Relaxed structures from a DFT study of interstitial Au in InSe (R3m)

They can include metastable forms and reference structures, such as a clean host or a free molecule. Learned potentials proposed many of the starting structures, and made any amorphous part.

A periodic cell (AuIn24Se24, charge +3), relaxed in HSE06:
49
Lattice="-8.0384 2.3205 -8.4174 -2.0096 -8.1217 -8.4174 -10.048 1.1602 8.4174" pbc="T T T"
In -10.053 -5.811 -14.075
Se -10.015 -3.502 -12.794
Se -10.045 -5.796 -9.703
Se -6.071 -5.84 -9.709
Se -12.063 -2.289 -9.724
Se -8.086 -2.345 -9.716
In -4.024 -4.818 -8.522
In -16.079 -4.616 -8.455
In -12.026 -4.588 -8.453
In -6.191 -1.075 -8.511
In -8.055 -4.651 -8.436
In -10.082 -1.15 -8.434
In -16.078 -4.622 -5.663
In -12.033 -4.595 -5.655
In -14.078 -1.17 -5.666
In -4.026 -4.828 -5.593
In -8.057 -4.658 -5.64
In -10.088 -1.152 -5.639
In -6.191 -1.086 -5.59
In -12.071 2.256 -5.643
Se -4.013 -2.327 -4.476
Se -6.064 -5.854 -4.383
Se -14.057 -5.754 -4.395
Se -10.061 -5.815 -4.396
Se -16.078 -2.325 -4.392
Se -12.078 -2.307 -4.371
Se -8.086 -2.349 -4.37
Se -14.071 1.125 -4.373
Se -10.035 1.158 -4.384
Se -6.016 1.186 -4.377
Se -12.028 -4.657 -1.318
Se -8.045 -4.636 -1.305
Se -9.999 -1.167 -1.31
Se -6.02 -1.179 -1.31
Se -2.014 -1.162 -1.284
Se -16.069 2.353 -1.316
Se -12.042 2.384 -1.3
Se -14.061 -1.152 -1.216
In -11.893 0.103 -0.099
In -10.038 -3.48 -0.038
In -6.041 -3.485 -0.041
In -7.994 0.005 -0.04
In -4.037 -0.05 -0.019
Au -14.064 -1.164 1.361
In -10.036 -3.497 2.75
In -7.996 -0.006 2.759
In -11.894 0.09 2.824
Se -10.002 -1.189 4.027
In -10.053 1.153 8.384

A periodic cell (AuIn24Se24, charge -3), relaxed in HSE06:
49
Lattice="-8.0384 2.3205 -8.4174 -2.0096 -8.1217 -8.4174 -10.048 1.1602 8.4174" pbc="T T T"
In -10.099 -5.696 -14.066
Se -9.993 -3.498 -12.712
Se -6.146 -6.084 -10.285
Se -8.045 -2.345 -9.674
Se -9.991 -5.807 -9.617
Se -12.028 -2.358 -9.584
In -2.059 -8.101 -8.416
In -16.031 -4.653 -8.379
In -12.003 -4.713 -8.352
In -7.762 -4.735 -8.387
In -6.038 -1.266 -8.379
In -14.087 -1.218 -8.392
In -9.995 -1.205 -8.348
Au -5.564 -4.901 -6.657
In -2.999 -4.027 -6.202
In -16.096 -4.6 -5.605
In -11.954 -4.634 -5.587
In -8.677 -4.41 -5.586
In -6 -1.303 -5.6
In -14.037 -1.146 -5.622
In -9.994 -1.028 -5.575
In -18.056 -1.183 -5.544
Se -6.09 1.146 -4.522
Se -6.467 -5.62 -4.387
Se -12 -2.259 -4.378
Se -14.021 1.199 -4.448
Se -10.157 1.349 -4.431
Se -14.069 -5.606 -4.306
Se -15.99 -2.306 -4.307
Se -3.97 -2.237 -4.276
Se -8.05 -2.066 -4.182
Se -10.4 -6.005 -3.986
Se -14.058 -1.058 -1.372
Se -12.053 -4.633 -1.275
Se -8.057 -4.669 -1.238
Se -6.091 -1.206 -1.183
Se -2.021 -1.202 -1.232
Se -12.043 2.251 -1.16
Se -10.048 -1.172 -1.122
Se -16.075 2.284 -1.123
In -14.368 -3.556 -0.53
In -4.042 0.105 -0.101
In -10.095 -3.504 0.111
In -8.038 0.047 0.1
In -12.104 -0.16 0.181
In -4.095 0.292 2.713
In -8.07 0.071 2.887
In -12.052 0.176 2.934
Se -10.061 -1.172 4.078

A periodic cell (AuIn24Se24, charge -2, net moment 1 μB), relaxed in HSE06:
49
Lattice="-8.0384 2.3205 -8.4174 -2.0096 -8.1217 -8.4174 -10.048 1.1602 8.4174" pbc="T T T"
In -10.087 -5.696 -14.052
Se -9.987 -3.494 -12.694
Se -6.216 -6.027 -10.178
Se -8.044 -2.345 -9.662
Se -10.012 -5.795 -9.608
Se -12.057 -2.341 -9.62
In -2.067 -8.085 -8.405
In -12.025 -4.672 -8.364
In -7.835 -4.694 -8.387
In -16.059 -4.638 -8.375
In -14.105 -1.205 -8.398
In -10.03 -1.185 -8.385
In -6.033 -1.221 -8.399
Au -5.56 -4.911 -6.628
In -2.981 -4.037 -6.178
In -16.103 -4.621 -5.595
In -12.035 -4.614 -5.593
In -8.418 -4.535 -5.557
In -5.985 -1.275 -5.624
In -14.045 -1.146 -5.624
In -10.017 -1.064 -5.613
In -18.026 -1.192 -5.516
Se -6.095 1.132 -4.486
Se -12.011 -2.262 -4.373
Se -14.044 1.185 -4.418
Se -10.127 1.289 -4.43
Se -6.314 -5.713 -4.314
Se -14.073 -5.64 -4.277
Se -15.975 -2.331 -4.292
Se -8.055 -2.188 -4.285
Se -3.985 -2.246 -4.28
Se -10.265 -5.894 -4.14
Se -14.057 -1.033 -1.374
Se -12.076 -4.621 -1.276
Se -8.097 -4.648 -1.215
Se -6.104 -1.204 -1.21
Se -2.03 -1.178 -1.239
Se -16.095 2.318 -1.155
Se -12.052 2.29 -1.17
Se -10.074 -1.162 -1.131
In -14.359 -3.507 -0.498
In -4.065 0.071 -0.082
In -10.135 -3.477 0.133
In -8.053 0.033 0.075
In -12.107 -0.083 0.156
In -4.085 0.205 2.736
In -8.067 0.039 2.857
In -12.063 0.149 2.928
Se -10.053 -1.154 4.091

A periodic cell (AuIn24Se24, charge +2, net moment 1 μB), relaxed in HSE06:
49
Lattice="-8.0384 2.3205 -8.4174 -2.0096 -8.1217 -8.4174 -10.048 1.1602 8.4174" pbc="T T T"
In -10.041 -5.805 -14.077
Se -10.008 -3.502 -12.783
Se -10.054 -5.802 -9.696
Se -6.075 -5.836 -9.723
Se -12.067 -2.296 -9.725
Se -8.092 -2.347 -9.729
In -4.025 -4.844 -8.496
In -12.042 -4.597 -8.451
In -6.21 -1.07 -8.491
In -16.081 -4.63 -8.448
In -8.055 -4.65 -8.438
In -10.08 -1.157 -8.436
In -16.075 -4.632 -5.662
In -12.042 -4.6 -5.658
In -14.071 -1.165 -5.67
In -4.022 -4.849 -5.611
In -8.05 -4.649 -5.65
In -10.078 -1.156 -5.644
In -6.204 -1.078 -5.611
In -12.068 2.275 -5.646
Se -4.009 -2.326 -4.487
Se -14.055 -5.752 -4.379
Se -10.055 -5.811 -4.41
Se -6.068 -5.843 -4.373
Se -16.074 -2.322 -4.402
Se -12.073 -2.306 -4.375
Se -8.084 -2.347 -4.36
Se -14.064 1.13 -4.376
Se -10.03 1.162 -4.396
Se -6.015 1.187 -4.37
Se -12.025 -4.657 -1.325
Se -8.049 -4.642 -1.289
Se -10.003 -1.172 -1.319
Se -6.021 -1.176 -1.309
Se -2.014 -1.161 -1.277
Se -16.071 2.352 -1.324
Se -12.049 2.379 -1.313
Se -14.065 -1.159 -1.203
In -11.883 0.109 -0.08
In -10.046 -3.477 -0.031
In -6.04 -3.483 -0.038
In -8.004 -0.004 -0.036
In -4.039 -0.036 -0.019
Au -14.063 -1.166 1.363
In -10.039 -3.487 2.754
In -8 -0.011 2.757
In -11.876 0.101 2.803
Se -9.998 -1.184 4.042
In -10.046 1.157 8.383

A periodic cell (AuIn24Se24, charge +1), relaxed in DD-RSH-CAM:
49
Lattice="-8.0384 2.3205 -8.4174 -2.0096 -8.1217 -8.4174 -10.048 1.1602 8.4174" pbc="T T T"
In -10.019 -5.737 -14.093
Se -9.987 -3.466 -12.739
Se -12.002 -2.305 -9.854
Se -10.027 -5.758 -9.716
Se -6.005 -5.722 -9.703
Se -8.027 -2.27 -9.703
In -16.081 -4.686 -8.551
In -12.056 -4.578 -8.517
In -10.077 -1.125 -8.492
In -8.033 -4.589 -8.444
In -4.014 -4.812 -8.263
In -6.227 -1.003 -8.276
In -13.867 -1.033 -5.932
In -16.074 -4.842 -5.767
In -12.069 -4.603 -5.711
In -10.024 -1.125 -5.685
In -8.048 -4.605 -5.647
In -4.036 -4.685 -5.489
In -6.118 -1.091 -5.501
Se -16.053 -2.28 -5.004
Se -10.075 -5.796 -4.456
Se -12.067 -2.275 -4.469
Se -14.055 1.141 -4.47
Se -10.034 1.213 -4.462
Se -14.049 -5.743 -4.377
Se -4.002 -2.265 -4.443
Se -6.096 -5.798 -4.325
Se -8.102 -2.32 -4.323
Se -6.025 1.26 -4.331
Au -15.092 -1.711 -2.864
Se -12.121 -4.591 -1.352
Se -10.037 -1.098 -1.399
Se -6.02 -1.068 -1.433
Se -16.115 2.316 -1.352
Se -12.028 2.356 -1.397
Se -8.08 -4.63 -1.281
Se -2.009 -1.109 -1.294
Se -14.103 -1.132 -0.736
In -5.97 -3.413 -0.272
In -12.043 -6.9 -0.069
In -10.116 -3.407 -0.135
In -8.016 0.019 -0.098
In -4.049 0.043 -0.082
In -11.856 0.154 -0.009
In -10.241 -3.33 2.65
In -8.033 0.002 2.708
In -4.027 0.065 2.729
In -12.003 0.065 2.791
Se -10.018 -1.13 4.038

A periodic cell (AuIn24Se24, net moment 1 μB), relaxed in DD-RSH-CAM:
49
Lattice="-8.0384 2.3205 -8.4174 -2.0096 -8.1217 -8.4174 -10.048 1.1602 8.4174" pbc="T T T"
In -10.042 -5.817 -14.063
Se -9.989 -3.525 -12.771
Se -10.101 -5.833 -9.751
Se -6.051 -5.835 -9.793
Se -8.08 -2.294 -9.786
Se -12.067 -2.321 -9.701
In -12.066 -4.644 -8.458
In -8.081 -4.649 -8.537
In -10.046 -1.165 -8.457
In -16.081 -4.639 -8.432
Au -6.019 -3.502 -7.051
In -12.059 -4.636 -5.665
In -14.058 -1.152 -5.654
In -10.034 -1.163 -5.658
In -8.069 -4.652 -5.557
In -3.967 -4.652 -5.564
In -16.068 -4.631 -5.636
In -6.028 -1.138 -5.567
Se -14.053 -5.797 -4.4
Se -10.096 -5.829 -4.366
Se -16.058 -2.307 -4.39
Se -12.048 -2.32 -4.41
Se -14.059 1.17 -4.412
Se -10.052 1.157 -4.408
Se -6.014 1.203 -4.35
Se -6.016 -5.839 -4.328
Se -8.075 -2.298 -4.316
Se -3.973 -2.3 -4.316
Se -14.023 -1.139 -1.376
Se -12.015 -4.676 -1.321
Se -8.041 -4.647 -1.281
Se -10.063 -1.17 -1.281
Se -6.031 -1.166 -1.288
Se -2.01 -1.157 -1.277
Se -12.072 2.32 -1.274
Se -16.076 2.363 -1.309
In -14.047 -3.494 -0.134
In -16.074 0.011 -0.124
In -10.05 -3.487 -0.026
In -6.037 -3.482 -0.031
In -12.071 -0.005 -0.026
In -8.048 -0.011 -0.044
In -4.027 0.017 -0.047
In -8.036 -0.002 2.749
In -10.04 -3.485 2.771
In -12.059 -0.003 2.772
In -4.014 0.018 2.754
Se -10.033 -1.161 4.013
In -10.051 1.154 8.396

A periodic cell (AuIn24Se24, charge -1), relaxed in DD-RSH-CAM:
49
Lattice="-8.0384 2.3205 -8.4174 -2.0096 -8.1217 -8.4174 -10.048 1.1602 8.4174" pbc="T T T"
In -10.005 -5.8 -14.05
Se -9.955 -3.553 -12.693
Se -10.135 -5.848 -9.804
Se -6.039 -5.829 -9.757
Se -8.074 -2.293 -9.754
Se -12.067 -2.318 -9.699
In -12.051 -4.653 -8.463
In -8.107 -4.667 -8.5
In -10.041 -1.161 -8.456
In -16.108 -4.653 -8.43
Au -6.012 -3.5 -7.049
In -12.052 -4.64 -5.666
In -10.03 -1.169 -5.662
In -14.06 -1.144 -5.658
In -8.108 -4.677 -5.623
In -3.913 -4.682 -5.614
In -16.106 -4.644 -5.627
In -6.025 -1.082 -5.616
Se -14.065 -5.789 -4.415
Se -6.019 -5.83 -4.378
Se -16.05 -2.305 -4.402
Se -12.055 -2.316 -4.415
Se -8.062 -2.308 -4.363
Se -3.98 -2.309 -4.36
Se -14.063 1.179 -4.421
Se -10.038 1.155 -4.425
Se -10.136 -5.829 -4.321
Se -6.015 1.24 -4.27
Se -12.002 -4.699 -1.377
Se -16.072 2.376 -1.353
Se -8.043 -4.645 -1.263
Se -10.053 -1.18 -1.271
Se -6.038 -1.162 -1.279
Se -14.021 -1.139 -1.346
Se -2 -1.149 -1.268
Se -12.078 2.323 -1.26
In -14.01 -3.504 -0.077
In -16.073 0.036 -0.077
In -12.03 -6.958 -0.028
In -10.084 -3.507 -0.028
In -6.034 -3.479 -0.03
In -12.066 -0.01 -0.027
In -8.053 0.017 -0.04
In -4.023 0.02 -0.045
In -4.006 0.018 2.749
In -10.067 -3.513 2.779
In -12.063 -0.005 2.769
In -8.049 0.028 2.76
Se -10.038 -1.176 4.002

A periodic cell (AuIn24Se24, charge +3), relaxed in DD-RSH-CAM:
49
Lattice="-8.0384 2.3205 -8.4174 -2.0096 -8.1217 -8.4174 -10.048 1.1602 8.4174" pbc="T T T"
In -10.052 -5.811 -14.066
Se -10.014 -3.503 -12.781
Se -10.045 -5.796 -9.712
Se -6.071 -5.841 -9.723
Se -12.064 -2.288 -9.736
Se -8.087 -2.344 -9.729
In -4.024 -4.817 -8.534
In -16.08 -4.617 -8.465
In -12.028 -4.587 -8.464
In -6.19 -1.075 -8.524
In -8.054 -4.65 -8.446
In -10.081 -1.15 -8.445
In -16.078 -4.623 -5.652
In -14.078 -1.171 -5.657
In -4.026 -4.828 -5.58
In -8.056 -4.658 -5.629
In -12.034 -4.595 -5.645
In -10.088 -1.152 -5.629
In -6.19 -1.086 -5.578
In -12.071 2.257 -5.632
Se -4.014 -2.328 -4.467
Se -6.065 -5.855 -4.37
Se -14.057 -5.753 -4.382
Se -10.061 -5.815 -4.387
Se -16.078 -2.325 -4.381
Se -12.079 -2.307 -4.36
Se -8.087 -2.349 -4.357
Se -14.07 1.123 -4.362
Se -10.034 1.158 -4.374
Se -6.017 1.187 -4.364
Se -12.027 -4.658 -1.331
Se -8.046 -4.636 -1.315
Se -9.998 -1.167 -1.323
Se -6.019 -1.179 -1.321
Se -2.013 -1.161 -1.295
Se -16.07 2.354 -1.329
Se -12.042 2.385 -1.313
Se -14.061 -1.152 -1.225
In -6.042 -3.485 -0.051
In -7.994 0.004 -0.051
In -11.893 0.103 -0.111
In -10.039 -3.48 -0.048
In -4.037 -0.048 -0.029
Au -14.064 -1.164 1.362
In -10.036 -3.497 2.761
In -7.996 -0.007 2.77
In -11.894 0.089 2.836
Se -10 -1.19 4.04
In -10.052 1.154 8.374

A periodic cell (AuIn24Se24, charge -3), relaxed in DD-RSH-CAM:
49
Lattice="-8.0384 2.3205 -8.4174 -2.0096 -8.1217 -8.4174 -10.048 1.1602 8.4174" pbc="T T T"
In -10.102 -5.697 -14.058
Se -9.997 -3.493 -12.709
Se -6.149 -6.083 -10.283
Se -8.045 -2.346 -9.682
Se -9.995 -5.808 -9.629
Se -12.028 -2.358 -9.593
In -2.06 -8.101 -8.424
In -16.029 -4.653 -8.389
In -12.006 -4.714 -8.362
In -7.771 -4.735 -8.397
In -6.038 -1.266 -8.386
In -14.088 -1.218 -8.402
In -9.996 -1.206 -8.356
Au -5.567 -4.898 -6.656
In -2.996 -4.027 -6.201
In -16.093 -4.6 -5.597
In -11.952 -4.631 -5.582
In -8.674 -4.412 -5.578
In -6.001 -1.303 -5.591
In -14.036 -1.146 -5.615
In -9.995 -1.031 -5.567
In -18.051 -1.182 -5.537
Se -6.09 1.146 -4.515
Se -6.469 -5.62 -4.377
Se -12.002 -2.258 -4.368
Se -14.022 1.196 -4.438
Se -10.158 1.347 -4.42
Se -14.067 -5.602 -4.295
Se -15.988 -2.306 -4.299
Se -3.967 -2.244 -4.274
Se -8.051 -2.074 -4.174
Se -10.393 -5.999 -3.981
Se -14.057 -1.06 -1.376
Se -12.052 -4.633 -1.283
Se -8.059 -4.668 -1.248
Se -6.091 -1.206 -1.192
Se -2.021 -1.202 -1.24
Se -12.045 2.25 -1.175
Se -10.048 -1.172 -1.129
Se -16.076 2.283 -1.129
In -14.366 -3.556 -0.534
In -4.043 0.101 -0.105
In -10.094 -3.504 0.104
In -8.038 0.048 0.091
In -12.103 -0.155 0.173
In -4.097 0.292 2.728
In -8.068 0.072 2.896
In -12.048 0.18 2.942
Se -10.059 -1.171 4.086

A periodic cell (AuIn24Se24, charge -2, net moment 1 μB), relaxed in DD-RSH-CAM:
49
Lattice="-8.0384 2.3205 -8.4174 -2.0096 -8.1217 -8.4174 -10.048 1.1602 8.4174" pbc="T T T"
In -10.089 -5.697 -14.044
Se -9.991 -3.489 -12.691
Se -6.217 -6.022 -10.178
Se -8.044 -2.344 -9.67
Se -10.016 -5.796 -9.62
Se -12.057 -2.34 -9.63
In -2.067 -8.085 -8.413
In -12.026 -4.672 -8.373
In -7.844 -4.692 -8.395
In -16.058 -4.637 -8.385
In -14.106 -1.206 -8.407
In -10.031 -1.187 -8.392
In -6.033 -1.221 -8.406
Au -5.561 -4.909 -6.63
In -2.977 -4.037 -6.177
In -16.101 -4.621 -5.588
In -12.033 -4.613 -5.586
In -5.987 -1.274 -5.615
In -14.046 -1.147 -5.616
In -10.017 -1.065 -5.604
In -8.418 -4.539 -5.547
In -18.02 -1.192 -5.507
Se -6.095 1.132 -4.477
Se -12.011 -2.262 -4.364
Se -14.045 1.183 -4.407
Se -10.127 1.287 -4.419
Se -6.316 -5.712 -4.306
Se -14.072 -5.637 -4.265
Se -15.972 -2.333 -4.28
Se -3.983 -2.253 -4.278
Se -8.056 -2.194 -4.277
Se -10.263 -5.892 -4.131
Se -14.056 -1.033 -1.38
Se -12.074 -4.62 -1.284
Se -8.098 -4.647 -1.225
Se -6.103 -1.204 -1.22
Se -2.03 -1.179 -1.247
Se -16.095 2.318 -1.163
Se -12.053 2.289 -1.182
Se -10.075 -1.162 -1.139
In -14.355 -3.507 -0.504
In -4.065 0.069 -0.088
In -10.134 -3.476 0.127
In -12.106 -0.081 0.15
In -8.053 0.033 0.066
In -4.086 0.204 2.75
In -8.065 0.04 2.865
In -12.061 0.153 2.937
Se -10.052 -1.154 4.099

A periodic cell (AuIn24Se24, charge +2, net moment 1 μB), relaxed in DD-RSH-CAM:
49
Lattice="-8.0384 2.3205 -8.4174 -2.0096 -8.1217 -8.4174 -10.048 1.1602 8.4174" pbc="T T T"
In -10.04 -5.805 -14.068
Se -10.007 -3.503 -12.771
Se -10.054 -5.802 -9.705
Se -6.076 -5.837 -9.734
Se -12.068 -2.295 -9.736
Se -8.092 -2.346 -9.74
In -4.025 -4.842 -8.509
In -16.081 -4.631 -8.458
In -12.043 -4.597 -8.46
In -6.208 -1.071 -8.504
In -8.055 -4.649 -8.448
In -10.08 -1.157 -8.445
In -16.075 -4.633 -5.652
In -14.071 -1.166 -5.661
In -4.022 -4.847 -5.599
In -12.043 -4.6 -5.648
In -8.049 -4.648 -5.64
In -10.079 -1.156 -5.634
In -6.202 -1.08 -5.598
In -12.068 2.275 -5.636
Se -4.009 -2.327 -4.477
Se -14.055 -5.752 -4.367
Se -10.055 -5.811 -4.4
Se -6.068 -5.844 -4.361
Se -16.074 -2.323 -4.391
Se -12.074 -2.306 -4.364
Se -14.064 1.129 -4.365
Se -10.03 1.162 -4.386
Se -6.016 1.187 -4.358
Se -8.085 -2.347 -4.348
Se -12.024 -4.657 -1.337
Se -8.05 -4.642 -1.299
Se -10.003 -1.171 -1.33
Se -6.02 -1.176 -1.32
Se -2.014 -1.16 -1.288
Se -16.071 2.352 -1.336
Se -12.049 2.38 -1.325
Se -14.065 -1.159 -1.213
In -11.885 0.108 -0.092
In -10.047 -3.477 -0.04
In -6.04 -3.483 -0.048
In -8.003 -0.004 -0.045
In -4.039 -0.035 -0.028
Au -14.062 -1.166 1.363
In -10.04 -3.487 2.764
In -7.999 -0.012 2.767
In -11.877 0.1 2.816
Se -9.997 -1.185 4.053
In -10.046 1.158 8.373
